Computed values

At the optB86b-vdW level, skutterudite As$_{3}$Co (remark: without LO-TO splitting) shows a highest Γ-point phonon frequency of 314 cm⁻¹.

According to SCAN, Cl$_{3}$Ta (C2/m) has a spin moment at the Ta site of 0.00 Bohr magnetons.

According to DFT (PBE), CeSi (Pnma) has a spin moment at the Ce site of 0.65 Bohr magnetons.

According to mTASK, GdH$_{2}$NO$_{5}$ (P2$_{1}$) (lattice parameters and atomic positions from r2SCAN+rVV10) has a calculated VBM–CBM gap of 5.12 eV.

According to vdW-DF-cx, MoSi2-type Al$_{2}$Os has an enthalpy of formation of -0.53 eV per atom.

Measurements on C2Lu (I4/mmm) find a formation enthalpy of -117 kJ/mol (298 K). According to r²SCAN0, CaC2-type C$_{2}$Lu (I4/mmm) has an enthalpy of formation of -0.27 eV per atom.

In the lab, ILi (Fm-3m) shows a refractive index of 1.955 (at 589 nm, 298 K). According to HSEsol, NaCl-type ILi (remark: of the electrons alone, at long wavelengths) has a refractive index n of 2.00 and a birefringence of 0.000.

When MnNi (P4/mmm) is measured, a = 2.61, c = 3.49 Å (diffraction). At the optB88-vdW level, MnNi (P4/mmm) shows a cell parameter a of 2.543 Å and a unit cell dimension c of 3.580 Å.

At the B3LYP level, perovskite KMgF3 (Pm-3m) shows a calculated lowest direct bandgap of 9.91 eV.

In the lab, Cr2O4Zn (Fd-3m) shows a volume of 10.32 Å³/atom (298 K, diffraction). According to PET-OMATPES (a learned potential that was trained on r²SCAN), at its own relaxed structure and not DFT's, Cr$_{2}$O$_{4}$Zn (Fd$\bar{3}$m) has an average volume per atom of 10.4 Å³/atom.

Measurements on As2O5 (P212121) find a formation enthalpy of -221.1 kcal/mol, or -1.37 eV/atom (298 K). According to revPBE, orthorhombic As$_{2}$O$_{5}$ has an enthalpy of formation of -0.89 eV per atom.

At the PBE0 level, marcasite FeTe$_{2}$ (Pnnm) (based on the r2SCAN crystal structure) shows a calculated lowest direct bandgap of 2.13 eV.

When K2O13Ti6 (C2/m) is measured, the band gap is 3.5 eV (powder). According to PBE0, jeppeite (K$_{2}$O$_{13}$Ti$_{6}$) (based on the r2SCAN crystal structure) has a calculated VBM–CBM gap of 5.26 eV.

When SSn (Pnma) is measured, a = 11.19, b = 3.98, c = 4.33 Å (295 K, synchrotron powder XRD, on the paper's own axes). According to LAK, α-SSn (Pnma) has a cell parameter a of 11.955 Å, a b lattice parameter of 3.992 Å and a unit cell dimension c of 4.813 Å.

In experiments on Ca2Ge (P63mc), the volume is 31.39 Å³/atom (diffraction). According to rev-vdW-DF2, Ca$_{2}$Ge (Pnma) has an average volume per atom of 27.2 Å³/atom.

Measurements on O3Sc2 (Ia-3) find a band gap of 6.0 eV (cubic). At the G0W0 from r²SCAN level, cubic O$_{3}$Sc$_{2}$ (Ia$\bar{3}$) (based on the r2SCAN crystal structure) shows a calculated VBM–CBM gap of 6.50 eV.